Computed values

[LDA] CoPtSi2 in Pmc21, no. 26, (010) face, 17.7 Å thick film: E_vac − E_F = 4.78 eV
[LDA] InGaS3 in C2/m, no. 12, (001) face, 14.0 Å thick film: E_vac − E_F = 5.71 eV
[PBE] InGaTe2 in R-3m, no. 166, (11-20) face, 8.3 Å thick film: E_vac − E_F = 4.53 eV
[rev-vdW-DF2] delta′-Ti2N, (001) face, 11.0 Å thick film: E_vac − E_F = 3.71 eV
[PBE+D3(BJ)] fcc Cu, (110) face, 8.8 Å thick film: E_vac − E_F = 4.35 eV; vs measured: work function 4.48 eV (single crystal, (110) face, photoelectric yield)
[rev-vdW-DF2] WN in P63mc, no. 186, (10-10) face, 7.6 Å thick film: E_vac − E_F = 4.61 eV; vs measured: WN (phase not stated): work function 5 eV (capacitor top electrode material)
[r2SCAN] Ta, (111) film, about 10 Å thick, with Ti for the outermost Ta: E_vac − E_F = 3.37 eV
[PBEsol] K2PtCl6-type Rb2WCl6, (111) face, 11.4 Å thick film: E_vac − E_F = 3.98 eV
[revTPSS] NaOH, P-on-O substitution (P_{O}) in a sheet, 25% P-doped (remark: doubtful): E_vac − E_F = 4.54 eV
[LDA] hexagonal diamond Sn in P63/mmc, (0001) surface, 15.1 Å film, hydrogen-capped (remark: doubtful): E_vac − E_F = 4.44 eV
[LDA] C3Si in R3m, no. 160, (11-20) face, 8.5 Å thick film: E_vac − E_F = 5.16 eV
[PBEsol] Ti2SiGe3 in C2, no. 5, (100) face, 4.3 Å thick film: E_vac − E_F = 4.47 eV